Calculations on a Ga2PSb(11-20) slab in R3m, rhombohedral (6.2 Å thick layer) with vdW-DF yield an electron affinity of 4.61 eV.

With PBEsol+D3, we obtain for an InGaAlN3(100) slab in P2_1, monoclinic (9.8 Å thick layer) an electron affinity of 4.11 eV.

Calculations on a c-Si(111) slab (d_slab = 9.4 Å, hydrogen termination) with r²SCAN yield an electron affinity of 3.62 eV.

With rSCAN, we obtain for a sheet of Al3In2GaTe3Se3 (remark: doubtful) an electron affinity of 3.52 eV.

Calculations on a CdS(11-20) slab in P6_3/mmc, hexagonal (7.6 Å thick layer) with HSEsol yield an electron affinity of 4.38 eV. When CdS (P63mc) is measured, the electron affinity is 4.5 eV (approximate value).

With HSE03, we obtain for the (010) surface of In3PSb2 in Imm2 (20.1 Å film) an electron affinity of 4.07 eV.

With HSE06@PBE, we obtain for a sheet of 2H-MoTe2 in P63/mmc (2 layers) an electron affinity of 3.54 eV. Experimentally, MoTe2 (P63/mmc) has an electron affinity of 4.14 eV (film, 5.6 nm, UPS valence edge combined with the Tauc gap).

With PBEsol, we obtain for a Sr2NI(11-20) slab in R-3m, rhombohedral (5.9 Å thick layer) an electron affinity of 2.45 eV.